Simulation summary

Compound  Symmetry  Case  Method  Computed smallest direct gap [eV]  observed
AgCs2AlF6  Fm-3m  in the unit cell of AgTl2AlF6  DD-RSH-CAM  9.090  -
MgGeN2  I-42d  under an applied pressure of 3 GPa  RS-DDH  4.399  MgGeN2 (Pna21): band gap = 4.28 eV (film, optical transmittance)
GaSnIO6  P312  -  sX-LDA  2.040  -
ScGaAlN3  I4mm  -0.8% uniaxial strain along [001]  PBEsol  0.737  -